With PET-MAD-S 1.6 (machine-learned potential), we obtain for W₃Rh₅ (Amm2) a ΔE_f of -0.20 eV per atom.
With r2SCAN meta-GGA, we obtain for Mg2Zn5Se7 (R3m) a m_e* of 0.15 m₀.
With HSE06 hybrid DFT, we obtain for M'-LuTaO4 (P2/c) a calculated band-gap energy of 5.67 eV.
Calculations on D03 Mn₃Si (-3.6% uniaxial strain along [001], other dimensions held) with DFT (PBEsol) (remark: without LO-TO splitting) yield a highest-frequency Γ mode without LO–TO splitting of 393 1/cm.
Calculations on Pb3Sn2SeTe4 (I4mm) with PBE0-1/3+SOC yield a calculated direct gap E_g,dir of 0.900 eV.
With HSE06 hybrid DFT, we obtain for stannite Cu₂CdSnS₄ (I4̄2m) a calculated direct gap E_g,dir of 1.234 eV. As measured, it has a band gap of 1.39 eV (tetragonal).
With DFT (PBEsol), we obtain for ordered Ba₀.₅Sr₀.₅Te (P4/mmm) (remark: without LO-TO splitting) a highest-frequency Γ mode without LO–TO splitting of 120 1/cm.
With HSE06 hybrid DFT, we obtain for monoclinic HfO₂ a calculated direct gap E_g,dir of 5.700 eV. In experiments on it, the smallest direct gap is 5.61 eV (monoclinic, powder, 300 K, diffuse reflectance).
Calculations on V₂Ag₃Zn (P4/mmm) (on the lattice of V2Pt3Zn) with optB88-vdW yield a calculated band-gap energy of 0.00 eV.
With r2SCAN meta-GGA, we obtain for Pd5Zn (C2/m) a V/N of 14.6 Å³/atom.
With HISS, we obtain for HfSn₃Zr₄P₂ (Fmmm) an electronic density of states near the Fermi level (within about 0.2 eV) of 0.593 states/eV per atom.
With HSE06 hybrid DFT, we obtain for Rb₂TeO₃ (P321) (+0.75% biaxial strain in the (0001) plane) a calculated band-gap energy of 4.78 eV.